Simulation summary

Within MACE-MPA-0 (machine-learned potential), tetragonal Fe₂Pt₃Co₃ (P4mm) (remark: without LO-TO splitting) is found to have a highest-frequency Γ mode without LO–TO splitting of 224 cm⁻¹. Within rSCAN, Cu3Au-type HfRh₃ is found to have a volume per atom of 15 Å3/atom. Experiment gives it a volume of 14.96 Å³/atom (diffraction). Within GGA-PBE, C54-titanium disilicide (biaxially strained by -1.5% in the (010) plane) is found to have a volume per atom of 14 Å3/atom. When unstrained TiSi2 (Fddd) is measured, the volume is 14.14 Å³/atom (diffraction). Within r²SCAN, monoclinic Ge₂Bi₂Se₅ (Cm) is found to have an electron band mass of 0.17 mₑ. rhombohedral perovskite lanthanum aluminium oxide was studied in GGA-PBEsol, where its ΔH_f equals -3.4 eV per atom. When it is measured, the formation enthalpy is -3588 kJ/mol for La2Al2O6 (298 K). cubic perovskite barium zirconium oxide (biaxially strained by +1.2% in the (110) plane) was studied in WC, where its theoretical bandgap equals 3.0 eV. When unstrained BaZrO3 (perovskite, Pm-3m) is measured, the band gap is 5.0 eV (powder, optical spectroscopy). Within DFT-LDA, CdMgSSe (P3m1) (+1.5% uniaxial strain along [1-100], other dimensions held) is found to have an electron band mass of 0.14 mₑ. Within GGA-PBEsol, rocksalt yttrium monotelluride (remark: without LO-TO splitting) is found to have a highest-frequency Γ mode without LO–TO splitting of 177 cm⁻¹. Within rev-vdW-DF2, rhombohedral carbon (C) (R3̄m) (under biaxial strain of +2% in the (0001) plane, other dimensions fixed) (remark: without LO-TO splitting) is found to have a highest-frequency Γ mode without LO–TO splitting of 1464 cm⁻¹. Experiment gives unstrained C (diamond, Fd-3m) a highest zone-centre phonon of 1333 cm⁻¹ (single crystal, confocal micro-Raman). Within PET-MAD-S 1.6 (machine-learned potential), rhombohedral TiWCN (R3m) (remark: without LO-TO splitting) is found to have a highest-frequency Γ mode without LO–TO splitting of 663 cm⁻¹. Within GGA-PBEsol, monoclinic Cd₃S₂Se (P2/m) is found to have a DOS near E_F (about ±0.4 eV) of 0.111 states/eV per atom. rock-salt GaN (Fm-3m) was studied in HSEsol, where its theoretical bandgap equals 1.8 eV. In the lab, GaN (wurtzite, P63mc) shows a band gap of 3.4 eV (at Γ). Within vdW-DF2, MgZn3S2Se2 (P3m1) is found to have a ΔH_f of -1.1 eV per atom. Within r2SCANh, Sr2BN2Br (R-3m) (-3% biaxial strain in the (0001) plane) is found to have a theoretical direct band gap of 4.334 eV. Within r2SCAN+rVV10, an isolated sheet of tungsten(IV) telluride (WTe₂) (uniaxially strained in-plane by -0.8%, normal to a shortest lattice vector) is found to have an ionisation energy of 4.9 eV. monoclinic LaScTa₂O₈ (Cm) (uniaxially strained by -2% along [100]) was studied in GGA-PBEsol (remark: doubtful), where its hole effective mass (harmonic mean over directions) equals 3.572 mₑ. NiAs-type CrTe (P63/mmc) (+2% biaxial strain in the (0001) plane, other dimensions held) was studied in GGA-PBEsol (remark: not the ground state), where its net spin moment equals 0.0 μB per atom. When unstrained CrTe (P63/mmc) is measured, the saturation moment per atom is 1.25 μB. akimotoite (magnesium metasilicate) was studied in GGA-PBE, where its cell length a equals 4.796 Å, its cell length c equals 13.73 Å, its ρ_calc equals 3.655 g cm⁻³, its mean nearest-neighbour (NN) spacing equals 1.836 Å, its shortest Si–X distance (X in the first shell) equals 1.792 Å and its longest Si–X distance (X = first-shell neighbor) equals 1.852 Å. Experiment gives it a = 4.728, c = 13.559 Å (ilmenite type) and a density of 3.795 g/cm³ (ilmenite structure, 298 K). cubic Sc₃Zn (Pm3̄m) was studied in PET-OMat-S (machine-learned potential), where its longitudinal sound speed in the polycrystalline material equals 4.992 km s⁻¹, its polycrystalline transverse sound velocity equals 2.814 km s⁻¹ and its Debye temperature (elastic) equals 335.4 K. Within MACE-MPA-0 (machine-learned potential), hexagonal CoRu (P6₃/mmc) is found to have a volume per atom of 13 Å3/atom. Within vdW-DF-C09, monoclinic GeSiO₄ (C2) (ordering with C2 symmetry, 12% of pairs unlike) (remark: doubtful: it includes the strain energy of another functional's geometry) is found to have a ΔH_f of -2.1 eV per atom. trigonal MoSSe (P3̄m1) was studied in PBE+D3(BJ), where its second-order elastic constant C33 equals 48.84 GPa, its second-order elastic constant C44 equals 12.55 GPa and its Poisson's ratio (Voigt–Reuss–Hill average) equals 0.251. Within rev-vdW-DF2, Pb3HgVP4 (P-43m) (at 8 GPa) (remark: doubtful) is found to have a DOS near E_F (about ±0.2 eV) of 0.475 states/eV per atom. Within GGA-PBEsol, Ga3Al3P4As2 (Pmm2) is found to have a hole effective mass (harmonic mean over directions) of 0.241 mₑ. trigonal MoSi₃C₄ (P3m1) was studied in GFN1-xTB (tight binding), where its volume per atom equals 12 Å3/atom. Within GGA-PBEsol, orthorhombic GeSi₉ (Imm2) (under +2.25% shear between [100] and [001]) (remark: doubtful: the gap is so narrow that the bands may be inverted) is found to have a hole effective mass (harmonic mean over directions) of 0.213 mₑ. rhombohedral AlCu (R3̄m) was studied in DFT-LDA (remark: doubtful: it includes the strain energy of another functional's geometry), where its ΔH_f equals -0.1 eV per atom. Experimentally, AlCu (C2/m) has a formation enthalpy of -9.8 kcal/mol (298 K). Within PBE+D3, cuprite red copper oxide (uniaxially strained by +3% along [111]) is found to have a strain energy per atom of 0.000 meV atom⁻¹. Co3Pt3Al2 (Fmmm) (spins alternating (001) planes) was studied in WC, where its net spin moment equals 0.0 μB per atom. Within MACE-MPA-0+D3(BJ) (machine-learned potential), monoclinic Al₂SiGeO₇ (Cm) is found to have a ΔH_f of -2.8 eV per atom. monoclinic In₆Te₇ (P2₁/m) (external pressure of 4 GPa) was studied in GGA-PBEsol, where its longest In–X distance (X = first-shell neighbor) equals 3.762 Å and its (V − V_0)/V_0 equals -8.960 %. Within GW (G0W0 from PBE), tetragonal CaCdF₄ (P4/mmm) (lattice parameters set to CaMgF₄ values) is found to have a theoretical direct band gap of 7.773 eV.